Computed values

Q: What does DFT-PBEsol give for cubic Sc<sub>4</sub>As<sub>3</sub>Se (Pm-3m)?
A: The Poisson's ratio (Hill average) is 0.236, the longitudinal speed of sound in a polycrystal is 5.849 km/s, the transverse speed of sound in a polycrystal is 3.437 km/s and the elastic Debye temperature is 419.8 K.

In experiments on Ti3AlC (Pm-3m), the Poisson's ratio is 0.25 (powder).
Task: estimate the DFT-PBEsol result for cubic Ti<sub>3</sub>AlC (Pm-3m).
Answer: Poisson's ratio (Hill average) 0.228, longitudinal speed of sound in a polycrystal 8.475 km/s, transverse speed of sound in a polycrystal 5.028 km/s and elastic Debye temperature 684.5 K

Q: What does DFT-PBEsol give for orthorhombic NbWIrCu (Pmm2)?
A: The Poisson's ratio (Hill average) is 0.360, the longitudinal speed of sound in a polycrystal is 5.012 km/s, the transverse speed of sound in a polycrystal is 2.345 km/s and the elastic Debye temperature is 321.6 K.

Q: What does DFT-PBEsol give for cubic Mo<sub>6</sub>GeSi (Pm-3)?
A: The Poisson's ratio (Hill average) is 0.282, the longitudinal speed of sound in a polycrystal is 6.767 km/s, the transverse speed of sound in a polycrystal is 3.729 km/s and the elastic Debye temperature is 506.5 K.

Q: What does DFT-PBEsol give for cubic Ca<sub>2</sub>NiSbO<sub>6</sub> (Fm-3m)?
A: The Poisson's ratio (Hill average) is 0.314, the longitudinal speed of sound in a polycrystal is 7.139 km/s, the transverse speed of sound in a polycrystal is 3.716 km/s and the elastic Debye temperature is 550.6 K.

Task: estimate the DFT-PBEsol result for cubic Ca<sub>4</sub>Zr<sub>3</sub>PbO<sub>12</sub> (Im-3m).
Answer: Poisson's ratio (Hill average) 0.292, longitudinal speed of sound in a polycrystal 7.241 km/s, transverse speed of sound in a polycrystal 3.924 km/s and elastic Debye temperature 541.3 K

Q: What does DFT-PBEsol give for tetragonal BaRhIrGa<sub>2</sub> (I-4m2)?
A: The Poisson's ratio (Hill average) is 0.266, the longitudinal speed of sound in a polycrystal is 3.715 km/s, the transverse speed of sound in a polycrystal is 2.098 km/s and the elastic Debye temperature is 256.8 K.

Q: What does DFT-PBEsol give for cubic discandium carbide (Fd-3m)?
A: The Poisson's ratio (Hill average) is 0.253, the longitudinal speed of sound in a polycrystal is 6.876 km/s, the transverse speed of sound in a polycrystal is 3.955 km/s and the elastic Debye temperature is 506.3 K.

Task: estimate the DFT-PBEsol result for trigonal MnAl<sub>2</sub>Pd<sub>9</sub> (P-3m1).
Answer: Poisson's ratio (Hill average) 0.354, longitudinal speed of sound in a polycrystal 5.089 km/s, transverse speed of sound in a polycrystal 2.418 km/s and elastic Debye temperature 334.0 K

Q: What does DFT-PBEsol give for cubic K<sub>2</sub>HfWO<sub>6</sub> (Fm-3m)?
A: The Poisson's ratio (Hill average) is 0.242, the longitudinal speed of sound in a polycrystal is 7.039 km/s, the transverse speed of sound in a polycrystal is 4.106 km/s and the elastic Debye temperature is 578.8 K.

Q: What does DFT-PBEsol give for Rh6SnSb (Fm-3m)?
A: The Poisson's ratio (Hill average) is 0.318, the longitudinal speed of sound in a polycrystal is 5.507 km/s, the transverse speed of sound in a polycrystal is 2.844 km/s and the elastic Debye temperature is 385.3 K.

Q: What does DFT-PBEsol give for cubic MgHfF<sub>6</sub> (Fm-3m)?
A: The Poisson's ratio (Hill average) is 0.291, the longitudinal speed of sound in a polycrystal is 5.576 km/s, the transverse speed of sound in a polycrystal is 3.029 km/s and the elastic Debye temperature is 401.3 K.

Task: estimate the DFT-PBEsol result for Tl4As3Bi (P-43m).
Answer: Poisson's ratio (Hill average) 0.347, longitudinal speed of sound in a polycrystal 2.737 km/s, transverse speed of sound in a polycrystal 1.325 km/s and elastic Debye temperature 138.6 K

Q: What does DFT-PBEsol give for trigonal Al<sub>3</sub>NPSb (P3m1)?
A: The Poisson's ratio (Hill average) is 0.341, the longitudinal speed of sound in a polycrystal is 5.445 km/s, the transverse speed of sound in a polycrystal is 2.673 km/s and the elastic Debye temperature is 336.3 K.

Task: estimate the AM05 result for cubic calcium silicofluoride (Fm-3m).
Answer: Poisson's ratio (Hill average) 0.311, longitudinal speed of sound in a polycrystal 6.462 km/s, transverse speed of sound in a polycrystal 3.385 km/s and elastic Debye temperature 452.7 K

Measurements on AlAs (F-43m) at ambient pressure find a longitudinal speed of sound of 5.7 km/s (approximate, derived from GaAs/AlAs superlattice line frequencies with elastic model, along growth axis, Raman folded acoustic phonons) and a Debye temperature of 416 K (single crystal). Measurements on AlAs (zincblende, F-43m) at ambient pressure find a Poisson's ratio of 0.3.
Task: estimate the DFT-PBEsol result for zinc-blende AlAs (F-43m) (at 4.5 GPa).
Answer: Poisson's ratio (Hill average) 0.311, longitudinal speed of sound in a polycrystal 6.059 km/s, transverse speed of sound in a polycrystal 3.174 km/s and elastic Debye temperature 379.0 K

Q: What does vdW-DF3-opt2 give for cubic Sr<sub>6</sub>ZrO<sub>8</sub> (Fm-3m)?
A: The Poisson's ratio (Hill average) is 0.237, the longitudinal speed of sound in a polycrystal is 5.951 km/s, the transverse speed of sound in a polycrystal is 3.493 km/s and the elastic Debye temperature is 446.2 K.

Task: estimate the DFT (r2SCAN) result for rock-salt SrSe (Fm-3m).
Answer: Poisson's ratio (Hill average) 0.227, longitudinal speed of sound in a polycrystal 4.351 km/s, transverse speed of sound in a polycrystal 2.585 km/s and elastic Debye temperature 271.5 K

Task: estimate the DFT-PBEsol result for Cr3Si-type Mo<sub>3</sub>Sn.
Answer: Poisson's ratio (Hill average) 0.296, longitudinal speed of sound in a polycrystal 6.074 km/s, transverse speed of sound in a polycrystal 3.269 km/s and elastic Debye temperature 429.0 K

Q: What does DFT (r2SCAN) give for rock-salt ScP (Fm-3m)?
A: The Poisson's ratio (Hill average) is 0.220, the longitudinal speed of sound in a polycrystal is 7.663 km/s, the transverse speed of sound in a polycrystal is 4.591 km/s and the elastic Debye temperature is 568.1 K.

Task: estimate the hybrid DFT (HSE06) result for monoclinic Gd<sub>4</sub>O<sub>4</sub>SeS (C2/m).
Answer: Poisson's ratio (Hill average) 0.267, longitudinal speed of sound in a polycrystal 5.155 km/s, transverse speed of sound in a polycrystal 2.908 km/s and elastic Debye temperature 370.2 K

Task: estimate the DFT-PBEsol result for Sc3Ru2Au (P4/mmm).
Answer: Poisson's ratio (Hill average) 0.313, longitudinal speed of sound in a polycrystal 5.070 km/s, transverse speed of sound in a polycrystal 2.647 km/s and elastic Debye temperature 344.5 K

Task: estimate the DFT-PBEsol result for Mo2PtAg (Pmm2).
Answer: Poisson's ratio (Hill average) 0.323, longitudinal speed of sound in a polycrystal 5.339 km/s, transverse speed of sound in a polycrystal 2.728 km/s and elastic Debye temperature 367.0 K

Q: What does DFT-PBEsol give for Cs2KCoH6 (Fm-3m)?
A: The Poisson's ratio (Hill average) is 0.267, the longitudinal speed of sound in a polycrystal is 3.307 km/s, the transverse speed of sound in a polycrystal is 1.864 km/s and the elastic Debye temperature is 246.9 K.

Task: estimate the DFT (LDA) result for Re3Ga (Fm-3m).
Answer: Poisson's ratio (Hill average) 0.394, longitudinal speed of sound in a polycrystal 4.837 km/s, transverse speed of sound in a polycrystal 2.020 km/s and elastic Debye temperature 281.2 K

Q: What does DFT (LDA) give for cubic RbKNaP (F-43m)?
A: The Poisson's ratio (Hill average) is 0.333, the longitudinal speed of sound in a polycrystal is 3.655 km/s, the transverse speed of sound in a polycrystal is 1.829 km/s and the elastic Debye temperature is 206.0 K.

Q: What does hybrid DFT (HSE06) give for cubic MgLu<sub>3</sub>O (Pm-3m)?
A: The Poisson's ratio (Hill average) is 0.221, the longitudinal speed of sound in a polycrystal is 4.021 km/s, the transverse speed of sound in a polycrystal is 2.406 km/s and the elastic Debye temperature is 287.2 K.

Task: estimate the DFT-PBEsol result for double perovskite Ba<sub>2</sub>YSbO<sub>6</sub> (Fm-3m).
Answer: Poisson's ratio (Hill average) 0.256, longitudinal speed of sound in a polycrystal 6.245 km/s, transverse speed of sound in a polycrystal 3.576 km/s and elastic Debye temperature 481.6 K

Task: estimate the DFT-PBEsol result for cubic Rb<sub>2</sub>SeI<sub>6</sub> (Fm-3m).
Answer: Poisson's ratio (Hill average) 0.308, longitudinal speed of sound in a polycrystal 2.154 km/s, transverse speed of sound in a polycrystal 1.135 km/s and elastic Debye temperature 110.9 K

Task: estimate the DFT-PBEsol result for Fr₂AgGaF₆ (francium silver gallium fluoride) (Fm3̄m).
Answer: Poisson's ratio (Hill average) 0.413

Q: What does DFT-PBEsol give for cubic LuRu<sub>3</sub>B (Pm-3m)?
A: The Poisson's ratio (Hill average) is 0.300, the longitudinal speed of sound in a polycrystal is 5.545 km/s, the transverse speed of sound in a polycrystal is 2.964 km/s and the elastic Debye temperature is 408.6 K.

Task: estimate the DFT (r2SCAN) result for Mo2Co3Cu (R-3m) (remark: doubtful).
Answer: Poisson's ratio (Hill average) 0.322, longitudinal speed of sound in a polycrystal 6.106 km/s, transverse speed of sound in a polycrystal 3.131 km/s and elastic Debye temperature 450.1 K